When zinc germanium nitride in R-3m (biaxially strained by +0.5% in the (0001) plane) is calculated with DFT-PBEsol, the lattice parameter along the a axis is 2.969 Å, the length of lattice vector c is 15.02 Å, the crystallographic density D_x is 7.212 g/cm3, the average distance from each atom to its closest neighbor is 2.082 Å, the shortest Ge–X distance (X in the first shell) is 2.038 Å and the distance from germanium to the furthest atom in its first coordination sphere is 2.038 Å.
When MgZn₃S₄ in P-43m is calculated with DFT-HSE06 (remark: doubtful: it includes the strain energy of another functional's geometry), the E_mix (ref. ZnS and MgS, both F-43m) is 7.249 meV/atom.
When rock-salt magnesium selenide is calculated with PET-OMAD-S (machine-learned potential), the isotropic shear modulus μ (Hill approximation) is 42.32 GPa, the E_Hill is 103.8 GPa, the elastic stiffness c11 is 124.7 GPa, the elastic stiffness c12 is 32.38 GPa, the elastic stiffness c44 is 39.93 GPa and the maximum zone-centre phonon frequency ω_max of the modelled cell is 220.8 1/cm.
When AlB2-type TaB2 in P6/mmm is calculated with PET-OMAD-S (machine-learned potential), the compression modulus is 268 GPa. Measurements on it find a bulk modulus of 336.3 GPa (AlB2-type hexagonal, powder, equation of state from high-pressure X-ray diffraction).
We ran PBE+D3 on 1T-tin(IV) sulfide ((0001)-plane biaxial strain: -1.5%, cell clamped out of plane) and found that its calculated bandgap is 1.43 eV. When unstrained SnS2 (2H polytype, hexagonal layered, P-3m1) is measured, the band gap is 2.25 eV (single crystal, 300 K, FTIR optical absorption).
When hcp lutetium (biaxially strained by +2% in the (0001) plane) is calculated with DFT-PBEsol, the relative change in the (0001) interplanar spacing is -0.917 %.
When Au₂AgIn in P3m1 is calculated with PET-OMAD-S (machine-learned potential), the compression modulus is 109 GPa.
When rock-salt sodium bromide (P = 4 GPa) is calculated with GW (G0W0@PBE), the calculated bandgap is 7.05 eV. When NaBr (NaCl structure, Fm-3m) at ambient pressure is measured, the band gap is 7.5 eV.